Na8SrCaFe6(PO4)8 (P-1, #2) | r2SCAN+U | E_form: -2.45 eV per atom
TiCo4Be3 (Im-3m, #229) | r2SCAN meta-GGA | E_form: -0.19 eV per atom
KSr2P (R-3m, #166) | r2SCAN meta-GGA | E_form: -0.75 eV per atom
CaV2W4S12 (P-31m, #162) | r2SCAN+rVV10 | E_form: -1.11 eV per atom
BaSr3Ti4O12 (I4mm, #107) | r2SCAN meta-GGA | E_form: -3.44 eV per atom
KSnBi (Imm2, #44) | r2SCAN meta-GGA | E_form: -0.31 eV per atom
YAgO2 (P21/c, #14) | r2SCAN meta-GGA | E_form: -2.40 eV per atom
Ho4Sb3 (I-43d, #220) | r2SCAN+rVV10 | E_form: -1.16 eV per atom
LiMoN2 (R3m, #160) | r2SCAN meta-GGA | E_form: -0.61 eV per atom [experiment: LiMoN2 (R3): formation enthalpy = -390 kJ/mol (high-temperature calorimetry)]
LiAl2PS2 (Pnnm, #58) | r2SCAN meta-GGA | E_form: -1.22 eV per atom
Cu2Be3O4 (R-3m, #166) | r2SCAN+U | E_form: -2.02 eV per atom
ZnZr6S4 (Cmcm, #63) | r2SCAN meta-GGA | E_form: -1.33 eV per atom